DFT results

According to HSE, a sheet of MnFeP2Te6 has a maximum site-projected spin moment of 4.348 Bohr magnetons. At the r²SCAN level, a 2D slab of InSbSeTe2 (cell parameters taken from BiSbSeTe2) (remark: doubtful) shows an E_vac − E_VBM of 5.71 eV. According to GGA-PBEsol, AlBaGeH [P3m1] (cell parameters taken from SrAlGeH) (remark: without LO-TO splitting) has a highest-frequency Γ mode without LO–TO splitting of 1255 cm⁻¹. Experimentally, unstrained AlBaGeH (P3m1) has a highest zone-centre phonon of 1250 cm⁻¹ (powder, infrared and inelastic neutron scattering). At the PET-OMAD-S (machine-learned potential) level, Sc3Al2BN6 [P3m1] shows a volume of 11.6 Å^3/atom. At the r2SCAN+rVV10 level, SiSn [Fm-3m] (remark: doubtful: it includes the strain energy of another functional's geometry) shows an energy per atom referenced to the Amm2 structure of -5.08 meV atom⁻¹. According to rev-vdW-DF2, Sn2MgGeO4 [Cm] (under 0.5 GPa) has a volume of 15.1 Å^3/atom. According to GFN1-xTB (tight binding), Ge3Si2 [R3m] has a volume of 23.3 Å^3/atom. At the GGA-PBEsol level, Ti2NiSi3 [C222] (remark: doubtful: it includes the strain energy of another functional's geometry) shows an E_form of -0.49 eV per atom.